First-principles data

## In3Al2NAs4 in R3m, No. 160
PET-MAD-S 1.6 (machine-learned potential) results
mean atomic volume: 23.4 A^3/atom

## NbW3VC5 (niobium tungsten vanadium carbide) in P3m1, No. 156
DFT (r2SCAN) results
mean atomic volume: 10.4 A^3/atom

## Cu in Fm-3m, +1% uniaxial strain along [001]
r2SCAN+D3(BJ)-ATM results
mean atomic volume: 11.3 A^3/atom
experimental value: unstrained Cu (Fm-3m): volume 11.49 Å³/atom (180 K, diffraction)

## BaCuGe3 (barium copper germanide) in I4mm, No. 107
DFT (PBEsol) results
mean atomic volume: 20.5 A^3/atom

## Cd6SeS5 in P-62m, No. 189
DFT-LDA results
mean atomic volume: 19.8 A^3/atom

## Pb2Sn2Se2STe in Cm, +3% biaxial strain in the (001) plane
hybrid DFT (HSE06) results
mean atomic volume: 30.1 A^3/atom

## BaSn2N2 (barium tin nitride) in R-3m, No. 166
DFT-LDA results
mean atomic volume: 19.0 A^3/atom

## Si7C in P-4m2, -0.5% biaxial strain in the (001) plane
MEAM (force field) results
mean atomic volume: 17.5 A^3/atom